Poisson's ratio: theory against experiment

### La3NbO7 (Pnma)
| source | value | notes |
|---|---|---|
| r2SCAN meta-GGA | 0.27 | calculated |
| GGA-PBEsol | 0.273 | calculated |
| HSE06 hybrid DFT | 0.268 | calculated |
| MACE-MPA-0+D3(BJ) (machine-learned potential) | 0.271 | calculated |
| experiment | 0.267 | polycrystal, 97.3% dense, ultrasonic pulse-echo |

### zinc-blende CdTe (F-43m)
| source | value | notes |
|---|---|---|
| r2SCAN meta-GGA | 0.344 | calculated |
| PBE0 | 0.329 | calculated |
| GGA-PBEsol | 0.348 | calculated |
| GGA-PBE | 0.332 | calculated |
| HSE06 hybrid DFT | 0.327 | calculated |
| experiment | 0.4 | - |

### alpha-Ga
| source | value | notes |
|---|---|---|
| PET-OMAD-S (machine-learned potential) | 0.3 | calculated |
| r2SCAN meta-GGA | 0.23 | calculated |
| experiment | 0.235 | pseudotetragonal, 273 K |

### pyrite FeS2 (Pa-3)
| source | value | notes |
|---|---|---|
| r²SCAN+rVV10 | 0.148 | calculated |
| rVV10 | 0.164 | calculated |
| r2SCAN meta-GGA | 0.14 | calculated |
| PBE0 | 0.11 | calculated |
| DFT-LDA | 0.177 | calculated |
| experiment | 0.15 | pyrite, isotropic polycrystalline average |
| experiment | 0.16 | pyrite |
| experiment | 0.137 | pyrite |

### NaCl-type CsF
| source | value | notes |
|---|---|---|
| r2SCAN meta-GGA | 0.319 | calculated |
| GGA-PBEsol | 0.316 | calculated |
| DFT-LDA | 0.341 | calculated |
| GGA-PBE | 0.302 | calculated |
| rev-vdW-DF2 | 0.315 | calculated |
| experiment | 0.323 | NaCl structure, polycrystal, 298 K, Voigt-Reuss-Hill average of single-crystal constants, from single-crystal elastic constants |
| experiment | 0.318 | Voigt-Reuss-Hill average of Haussühl's measured elastic constants |

### hcp Cd
| source | value | notes |
|---|---|---|
| GGA-PBEsol | 0.331 | calculated |
| HSE06 hybrid DFT | 0.275 | calculated |
| GGA-PBE | 0.349 | calculated |
| DFT-LDA | 0.324 | calculated |
| PBE0 | 0.238 | calculated |
| experiment | 0.3 | hexagonal, polycrystal |
| experiment | 0.29 | hcp |
| experiment | 0.309 | single crystal, Hill average of measured single-crystal constants |
| experiment | 0.31 | hcp, 300 K, approximate |

### BiCuOSe (P4/nmm)
| source | value | notes |
|---|---|---|
| HSE06 hybrid DFT | 0.313 | calculated |
| DFT-LDA | 0.324 | calculated |
| GGA-PBEsol | 0.32 | calculated |
| GGA-PBE | 0.327 | calculated |
| r2SCAN meta-GGA | 0.33 | calculated |
| experiment | 0.25 | 298 K |

### ZB InAs
| source | value | notes |
|---|---|---|
| GGA-PBEsol | 0.296 | calculated |
| PBE0 | 0.28 | calculated |
| HSE06 hybrid DFT | 0.279 | calculated |
| DFT-LDA | 0.297 | calculated |
| B3LYP | 0.254 | calculated |
| experiment | 0.28 | polycrystal |
| experiment | 0.3 | - |